Simulation summary

SCAN gives TaZr3Co4 [Pmmm] (remark: doubtful: it includes the strain energy of another functional's geometry) an E_form of -0.34 eV atom⁻¹.
HSEsol predicts that Y3Ru2Zn4 [C2/m] (+1% biaxial strain in the (001) plane) has an atomic volume of 19.1 A^3/atom.
PBEsol gives Bi₆Sn₃Ce₂La [C2/m, no. 12] (+1% uniaxial deformation along [010]) an atomic volume of 28.1 A^3/atom.
WC gives TaPbNO₂ [P4mm, no. 99] (constrained to the CaTaNO₂ lattice) a harmonic average of the effective mass of holes over crystal directions of 0.291 m_e.
r2SCAN+D3(BJ) gives ReTa₃S₆Se₂ [Imm2, no. 44] ((010) in-plane biaxial strain of -3%) a cell length a of 3.194 Å, a lattice constant b of 25.39 Å, a c of 5.529 Å, a calculated density of 7.992 g/cm³, an average nearest-neighbour interatomic distance of 2.430 Å and a smallest first-neighbour distance of tantalum of 2.418 Å.
LDA predicts that ReKBr₆ [R3̄, no. 148] ((0001) in-plane biaxial strain of -1%) has a mean density of states in a window of roughly ±0.2 eV centred on E_F of 0.597 states/eV per atom, a DOS spin polarization near E_F of 96.55 % and a highest spin moment of any atom of 1.435 μB.
HSE06 gives La₃O₄At [P4/mmm, no. 123] an onset energy of strong light absorption (abs. coeff. 10/μm) of 4.381 eV, a reflectance (589 nm) of 12.80 %, an index of refraction at 589 nm of 2.114, a k at 589 nm of 0.000, an index of refraction at 193 nm of 2.808 and a k at 193 nm of 0.825.
LDA predicts that MnGe₄S₅ [I4, no. 79] (remark: not the ground state) has a highest spin moment of any atom of 4.017 μB.
HSE06 gives Ag8Ni [I4/mmm] (+3% biaxial strain in the (001) plane) an atomic volume of 17.1 A^3/atom.
HSE06 gives RuW₄Nb₂Ta [R3̄m, no. 166] a calculated electronic band gap of 0.00 eV.
HSE06 gives Ag₂Lu [P6/mmm, no. 191] a c13 of 35.83 GPa, a c33 of 89.04 GPa, a c44 of 18.21 GPa, a VRH Poisson's ratio of 0.366, a polycrystalline longitudinal sound velocity of 3.123 km s⁻¹ and an aggregate shear-wave velocity V_S of 1.436 km s⁻¹.
rev-vdW-DF2 predicts that H6SeSBr2 [R3m] (-0.5% biaxial strain in the (0001) plane) has a calculated minimum vertical band gap of 4.171 eV.
SevenNet-0 (machine-learned potential) gives RhYLiSb [F4̄3m, no. 216] a polycrystalline longitudinal sound velocity of 4.416 km s⁻¹, an aggregate shear-wave velocity V_S of 1.751 km s⁻¹ and a Θ_D (elastic) of 223.2 K.
PBEsol predicts that Al₃NiPdPtZr₃ [P6̄2m, no. 189] has a mean density of states in a window of roughly ±0.4 eV centred on E_F of 0.487 states/eV per atom.
rSCAN predicts that WMn2AlB4 [Pmmm] has a calculated electronic band gap of 0.00 eV.
HSE06 gives MoV₃Nb₂ [R3̄m, no. 166] ((0001) biaxial strain, ε_∥ = -3%, ε_⊥ = 0) a calculated electronic band gap of 0.00 eV.
M06-2X gives CaGeTe2 [R-3m] a calculated electronic band gap of 4.19 eV.
PBEsol gives Al₃Pu [R3̄m, no. 166] (+3.6% uniaxial deformation along [112̄0]) (remark: not the ground state) a magnetic moment per atom of 1.35 μB per atom.
WC predicts that Ni₃PdGe₂ [P4mm, no. 99] has a mean density of states in a window of roughly ±0.2 eV centred on E_F of 0.214 states/eV per atom.
SevenNet-l3i5 (machine-learned potential) predicts that YCo2NiGa4 [R-3m] has an E_form of -0.42 eV atom⁻¹.
r2SCAN predicts that Sc₂GaN₃ [Imm2, no. 44] has an onset energy of strong light absorption (abs. coeff. 10/μm) of 3.768 eV, a reflectance (589 nm) of 20.10 %, an index of refraction at 589 nm of 2.625, a k at 589 nm of 0.000, an index of refraction at 193 nm of 2.190 and a k at 193 nm of 2.135.
r2SCAN predicts that CoMoWTi [Imm2, no. 44] has a magnetic moment per atom of 0.39 μB per atom.
PET-OMat-S (machine-learned potential) gives Al₄Au₄PdNi₃Pt₄ [I4mm, no. 107] a c44 of 59.44 GPa, a VRH Poisson's ratio of 0.370, a polycrystalline longitudinal sound velocity of 4.029 km s⁻¹, an aggregate shear-wave velocity V_S of 1.829 km s⁻¹ and a Θ_D (elastic) of 250.6 K.
PBEsol gives PdCaP [P6₃/mmc, no. 194] a mean density of states in a window of roughly ±0.2 eV centred on E_F of 0.611 states/eV per atom.
HSE06 predicts that CaV2O6 [P4/mmm] has a calculated density of 3.945 g/cm³, an average nearest-neighbour interatomic distance of 1.909 Å, a cell length a of 3.666 Å, a c of 7.452 Å and a mean bond length between the V site and its 6 nearest neighbours of 1.848 Å.
HSE06+D3(BJ) gives In₄Al₂N₃As₃ [Amm2, no. 38] a mean density of states in a window of roughly ±0.4 eV centred on E_F of 0.078 states/eV per atom.
TM gives Pt₄Rh₅ [I4/mmm, no. 139] (+1.5% uniaxial deformation along [110]) a mean density of states in a window of roughly ±0.2 eV centred on E_F of 1.765 states/eV per atom.
Experiment gives CuInTe2 (I-42d) a volume of 29.33 Å³/atom (diffraction). mBEEF predicts that CuInTe2 [I-42d] has an atomic volume of 30.2 A^3/atom.
PBEsol0 gives CO₂ (carbon dioxide) [P4₂/mnm, no. 136] (at 1 gigapascals) a calculated electronic band gap of 9.05 eV.
PET-OMat-S (machine-learned potential) gives CrMnB₈ [P2/m, no. 10] (remark: without LO-TO splitting) a highest-frequency Γ mode without LO–TO splitting of 929 cm-1.
r2SCAN gives X2-Y2SiO5 [C2/c] (+1.5% biaxial strain in the (010) plane) a CBM effective mass of 0.59 m_e.
PBEsol gives CuAl₃W₁₀Ti₂ [Fmm2, no. 42] a mean density of states in a window of roughly ±0.4 eV centred on E_F of 0.788 states/eV per atom.